compound & symmetry & case & measured & theory & remark & result \\
\hline
CaV2O5 & Pmmn & Se substituting for V, 1 in 8 & - & HSE06 & doubtful & theoretical max. energy gap near EF 2.666 eV \\
scheelite O4ScV & - & Mn(V), 1 in 4 & undoped O4ScV (I41/amd): optical gap 3.49 eV (77 K, lowest band of the luminescence excitation spectrum) & PBEsol & - & theoretical max. energy gap near EF 0.989 eV; theoretical E_gap (HOMO-LUMO) 0.989 eV \\
trigonal ordered Mg0.375Cd0.25Zn0.375O & P3m1, trigonal & Zn(Mg)^0 (site 3 of 3), 48-atom cell & - & HSE06 & - & theoretical max. energy gap near EF 2.131 eV; theoretical E_gap (HOMO-LUMO) 2.131 eV \\
monoclinic AgO3Te & P2_1/m, monoclinic & Br(Te) (6-fold site), 1 in 8 & - & PBEsol & - & theoretical max. energy gap near EF 0.932 eV; theoretical E_gap (HOMO-LUMO) 0.127 eV \\
monoclinic Mn2O7PV & Cm, monoclinic & Al(Mn), 1 in 8 & - & HSE06 & doubtful: the cell isn't fully relaxed & theoretical max. energy gap near EF 2.418 eV; theoretical E_gap (HOMO-LUMO) 2.418 eV; total spin magnetic moment of the cell 36 μ_B; maximum spin magnetic moment on a single atom 4.396 μ_B \\
O2Ti-II & - & Cu(Ti), 6.25% Cu & O2Ti (Pbcn): band gap 3.18 eV (powder, nanostructure, valence-loss EELS and UV-VIS diffuse reflectance) & HSE06 & - & theoretical max. energy gap near EF 2.321 eV; theoretical E_gap (HOMO-LUMO) 1.039 eV; total spin magnetic moment of the cell 1 μ_B; maximum spin magnetic moment on a single atom 0.556 μ_B \\
HfSn2Se6 & R-3 & P substituting for Se, 1 in 24 & - & HSE06+D3(BJ) & - & theoretical max. energy gap near EF 0.320 eV; theoretical E_gap (HOMO-LUMO) 0.000 eV \\
trigonal CoNbTe2 & P3m1, trigonal & Nb(Te)^0 (4-fold site), 36-atom cell & - & DD-r2SCANH & - & theoretical max. energy gap near EF 0.681 eV; theoretical E_gap (HOMO-LUMO) 0.681 eV; total spin magnetic moment of the cell 5 μ_B; maximum spin magnetic moment on a single atom 2.226 μ_B \\
Ga3AlBAs5 & Cm & Fe substituting for Ga (site 2 of 3), 1 in 15 & - & sX-LDA & doubtful & theoretical max. energy gap near EF 1.157 eV; theoretical E_gap (HOMO-LUMO) 0.286 eV \\
triclinic AsGaS3Se & P1, triclinic & He(i)^0, 36-atom cell & - & HSE06 & - & theoretical max. energy gap near EF 2.511 eV; theoretical E_gap (HOMO-LUMO) 2.511 eV \\
Pb3SeTe2 & P-1 & neutral Te interstitial, 24-atom cell & - & GW (G0W0@r2SCAN) & - & theoretical max. energy gap near EF 0.298 eV; theoretical E_gap (HOMO-LUMO) 0.298 eV \\
KAsS3 & P21 & neutral S-on-As antisite, 30-atom cell & - & r2SCAN+D3(BJ)-ATM & - & theoretical max. energy gap near EF 0.755 eV; theoretical E_gap (HOMO-LUMO) 0.587 eV \\
chalcostibite CuS2Sb & Pnma, orthorhombic & - & band gap 1.4 eV (powder, diffuse reflectance) & r2SCAN+SOC & - & theoretical max. energy gap near EF 0.937 eV; theoretical E_gap (HOMO-LUMO) 0.937 eV \\
triclinic Al9Ga2InP6Sb6 & P1, triclinic & close pair & - & HISS & - & theoretical max. energy gap near EF 1.240 eV; theoretical E_gap (HOMO-LUMO) 1.240 eV \\
Ca4BiTe2Br & I4/mmm & As substituting for Bi, 1 in 5 & - & B3LYP+SOC & - & theoretical max. energy gap near EF 2.153 eV; theoretical E_gap (HOMO-LUMO) 2.153 eV \\
orthorhombic Al2As7Ga5 & Imm2, orthorhombic & As(Ga)^0 (site 3 of 3), 28-atom cell & - & GW (G0W0@PBEsol) & - & theoretical max. energy gap near EF 0.607 eV; theoretical E_gap (HOMO-LUMO) 0.607 eV \\
trigonal S2Se2SnZr & P3m1, trigonal & - & - & LDA & - & theoretical max. energy gap near EF 0.427 eV; theoretical E_gap (HOMO-LUMO) 0.427 eV \\
monoclinic Cl2O5Sb4 & P2_1/c, monoclinic & F(Cl), 1 in 8 & Cl2O5Sb4 (P21/c): optical gap 3.38 eV (from a Tauc plot that assumes a direct gap, at an unstated temperature, by diffuse reflectance, on a powder) & HSE06 & - & theoretical max. energy gap near EF 3.705 eV; theoretical E_gap (HOMO-LUMO) 3.705 eV \\
monoclinic O4SrW & C2/c, monoclinic & Ta(Sr), 1 in 4 & - & HSE06 & doubtful: a hybrid seldom loses a moment, so this one has probably kept a false state from its start & theoretical max. energy gap near EF 3.530 eV; theoretical E_gap (HOMO-LUMO) 0.000 eV; total spin magnetic moment of the cell 0.028 μ_B; maximum spin magnetic moment on a single atom 0.004 μ_B \\
monoclinic BaO8TiV2 & C2/m, monoclinic & Va(Ba)^0, 48-atom cell & - & HSE06 & - & theoretical max. energy gap near EF 3.051 eV; theoretical E_gap (HOMO-LUMO) 0.159 eV; total spin magnetic moment of the cell 2 μ_B; maximum spin magnetic moment on a single atom 0.244 μ_B \\
BeCu2SiS4 & I-42m & Co substituting for Cu, 1 in 10 & - & r2SCAN & - & theoretical max. energy gap near EF 0.693 eV; theoretical E_gap (HOMO-LUMO) 0.693 eV \\
cubic BeHg3Te4 & P-43m, cubic & Va(Hg)^0, 32-atom cell & - & PBEsol+D3(BJ) & - & theoretical max. energy gap near EF 0.223 eV; theoretical E_gap (HOMO-LUMO) 0.000 eV \\
tetragonal CoCsK2O2 & I4/mmm, tetragonal & Cs(i)^0, 30-atom cell & - & r2SCAN+rVV10 & - & theoretical max. energy gap near EF 1.134 eV; theoretical E_gap (HOMO-LUMO) 0.000 eV \\
orthorhombic Ba2Si & Pnma, orthorhombic & - & - & r2SCAN0+SOC & - & theoretical max. energy gap near EF 1.048 eV; theoretical E_gap (HOMO-LUMO) 1.048 eV \\